DFT results

Within optB88-vdW, YAl2ScO6 (space group P1) is found to have an electron effective mass of 0.54 m_e.
Within PET-OMat-S (machine-learned potential), hexagonal zinc telluride (space group P6$_{3}$mc) is found to have a volume of 29.6 Å3/atom. When ZnTe (P63mc) is measured, the volume is 27.59 Å³/atom (diffraction).
Within rVV10, ordered WSe$_{1.25}$Te$_{0.75}$ (space group P3m1) (remark: doubtful) is found to have a directionally averaged hole effective mass (harmonic mean) of 1.124 m_e.
Within PET-OMAD-S (machine-learned potential), AlB$_{2}$GaN$_{4}$ (space group R3m) (-1% biaxial strain in the (0001) plane) is found to have a volume of 8.2 Å3/atom.
Within PBEsol, Ga$_{2}$Ni$_{2}$Sn (space group P-3m1) (-1.5% biaxial strain in the (0001) plane) is found to have a density of electronic states g(E) within roughly 0.2 eV on either side of the Fermi level of 0.252 states/eV per atom and an average in-plane stress (tensile positive) of -3.445 GPa.
Al$_{2}$InNP$_{2}$ (space group P3m1) (at 8 GPa) was studied in PET-OMat-S (machine-learned potential), where its volume equals 17.7 Å3/atom.
BaLi$_{2}$S$_{2}$ (space group I4/mmm) was studied in HSE06, where its calculated band gap E$_{g}$ equals 2.96 eV.
BiBr$_{6}$MgRb (space group P312) was studied in LDA (remark: doubtful: it relaxed to a cell whose proportions differ from the given one's by over 8%), where its electron effective mass equals 0.77 m_e.
Within r²SCAN+rVV10, SnPbGe2 (space group Pmc21) is found to have a volume of 29.8 Å3/atom.
C$_{4}$GePb$_{5}$ (space group I-4m2) (+1% biaxial strain in the (001) plane, other dimensions held) was studied in r2SCAN, where its calculated band gap E$_{g}$ equals 0.00 eV.
Within PET-OMat-S (machine-learned potential), cubic BaFeO$_{3}$ (space group Pm-3m) (+2.4% biaxial strain in the (111) plane, other dimensions held) is found to have a strain energy of 12.67 meV atom⁻¹ and an average in-plane stress (tensile positive) of 6.064 GPa.
Within HSE06, GeLiRhZr (space group F-43m) is found to have a formation energy per atom of -0.94 eV/atom.